DFT results

Crystal  Space group  Case  experiment  Theory  Remark  Result
Ga₂Te₂Se  #8  -  -  r²SCAN+D3(BJ)  doubtful  average electron effective mass 0.26 m₀
lanthanum yttrium oxide  #74  -  -  SCAN+rVV10  -  calculated minimum direct energy gap 4.320 eV
Hg₃Mg₂Se₃Te₂  #160  +3% biaxial strain in the (0001) plane, other dimensions held  -  r2SCAN meta-GGA  -  ΔE vs. the undeformed cell 16.62 meV atom⁻¹; mean in-plane stress σ∥ (positive = tensile) 2.696 GPa
AgCu₃Nb₆  #38  -  -  r2SCAN meta-GGA  -  atomic volume 16.2 Å³ per atom
ordered In₀.₇₅Al₀.₂₅Sb  #160  -  -  HSE06 hybrid DFT  -  calculated minimum direct energy gap 0.649 eV
Cd₅PbTe₃S₃  #1  -  -  PBEsol+D3(BJ)  -  energy of mixing ΔE_mix (reference states: PbCd₅S₆ and PbCd₅Te₆, both in space group R3) -16.51 meV atom⁻¹
Al₄CuAg₂Ir  #156  -  -  r2SCAN meta-GGA  -  electronic density of states near the Fermi level (within about 0.2 eV) 0.223 states/eV per atom
vanadium pentafluoride  #85  -  -  G0W0+BSE  -  ground-state direct-exciton binding energy 4.283 eV; lowest optically allowed excitonic transition energy 3.953 eV; refractive index n at 589 nm with electron-hole interaction 1.530
Rh₂MgYGe₂  #164  -  -  GGA-PBEsol  without LO-TO splitting  highest Γ-point phonon frequency 336 cm^-1
Al2Ga3P4Sb  R3m  -  -  PBEsol0+SOC  -  calculated minimum direct energy gap 1.172 eV
BiTiSe₂  #187  -  -  DFT-LDA  -  calculated band gap Eg 0.00 eV
CuAl2-type NiTa₂  -  -1.5% biaxial strain in the (001) plane  -  HSE06 hybrid DFT  -  softest optical mode frequency at q = 0 (negative if unstable) 65.40 cm^-1
Ir₃Nb  #221  +1% uniaxial strain along [110]  -  HSE06 hybrid DFT  -  softest optical mode frequency at q = 0 (negative if unstable) 138.1 cm^-1
CsRbNa2Ti2O6  Amm2  +1.2% uniaxial strain along [100]  -  GGA-PBEsol  without LO-TO splitting  highest Γ-point phonon frequency 801 cm^-1
Pb₂MgSe₃  #164  -1.2% biaxial strain in the (0001) plane  -  GGA-PBEsol  -  softest optical mode frequency at q = 0 (negative if unstable) 50.81 cm^-1; average lattice thermal conductivity at 300 K 1.276 W/m·K; κL (⊥ c, 300 K) 1.161 W/m·K; lattice thermal conductivity κL along c at 300 K 1.505 W/m·K; average κL at 300 K (isotopically pure) 1.280 W/m·K
NiBa  #194  -  -  MACE-MPA-0 (machine-learned potential)  -  stiffness matrix element C44 9.24 GPa; polycrystalline Poisson's ratio ν (Hill average) 0.321; longitudinal wave velocity of the polycrystalline aggregate 3.002 km s⁻¹; transverse wave speed cT in a polycrystalline solid 1.541 km s⁻¹; Debye characteristic temperature from elastic data 168.0 K
PdNO₂F₆  #65  at 1.5 GPa  -  r²SCAN+D3(BJ)  -  electronic density of states near the Fermi level (within about 0.2 eV) 0.501 states/eV per atom; spin polarisation of the electronic states near the Fermi level -92.19 %; maximum local spin moment 0.375 μB
CuMo₂C  #194  -  -  GGA-PBEsol  -  electronic density of states near the Fermi level (within about 0.2 eV) 0.515 states/eV per atom; Hill shear modulus 103.8 GPa; aggregate Young's modulus Y (VRH) 269.3 GPa; stiffness matrix element C11 397.2 GPa; stiffness matrix element C12 149.6 GPa; stiffness matrix element C13 160.8 GPa
CuRh₅  #123  -  -  HSE06 hybrid DFT  -  softest optical mode frequency at q = 0 (negative if unstable) 88.64 cm^-1
RhW₄  #166  -  -  r2SCAN meta-GGA  -  ρλ figure of merit for c-axis transport 6.971 10⁻¹⁶ Ω m²
GaIn₅As₃PSb₂  #1  -  -  GGA-PBEsol  -  longitudinal wave velocity of the polycrystalline aggregate 3.984 km s⁻¹; transverse wave speed cT in a polycrystalline solid 2.145 km s⁻¹; Debye characteristic temperature from elastic data 232.9 K
AuCu₂SbSe₄  #121  -  -  HSE06 hybrid DFT  doubtful: the cell and its end members may not have kept one structure  energy of mixing ΔE_mix (reference states: Cu₃SbSe₄ and Au₃SbSe₄, both in space group I4̄2m) -4.332 meV atom⁻¹
HfBi₂SrO₆  #146  at 4 GPa  -  evGW@r²SCAN  -  calculated band gap Eg 4.37 eV
Sn₂InCu₆Rh₃  #12  -  -  r2SCAN meta-GGA  -  min. Rh–1NN distance 2.686 Å; largest Rh–ligand distance in the first coordination shell 2.739 Å
Pd₃Zr  #221  -  -  PET-OMat-S (machine-learned potential)  -  softest optical mode frequency at q = 0 (negative if unstable) 131.2 cm^-1
Na₂HOBr  #11  -  -  SCAN0  -  calculated band gap Eg 5.96 eV
AuAgSe  #11  -  -  PET-OMat-S+D3(BJ) (machine-learned potential)  doubtful: it relaxed to a cell whose proportions differ from the given one's by over 8%  ω_max(Γ) of the simulation cell 226.1 cm^-1
lead telluride  #194  -  PbTe (Fm-3m): volume = 33.36 Å³/atom (120 K, diffraction)  revTPSS  -  atomic volume 34.7 Å³ per atom
LaZn4Ag2  I4/mmm  -  -  mBEEF  -  electronic density of states near the Fermi level (within about 0.2 eV) 0.282 states/eV per atom
InRh₂Ti  #225  -  -  DFT-LDA  -  softest optical mode frequency at q = 0 (negative if unstable) 146.3 cm^-1
Y2ScInN4  Cmmm  +2.4% biaxial strain in the (001) plane, other dimensions held  -  HSE06 hybrid DFT  -  calculated band gap Eg 1.80 eV
Al₂TeSe₄  #87  -1% biaxial strain in the (001) plane  -  r2SCAN meta-GGA  -  ΔE vs. the undeformed cell 0.715 meV atom⁻¹; mean in-plane stress σ∥ (positive = tensile) -0.388 GPa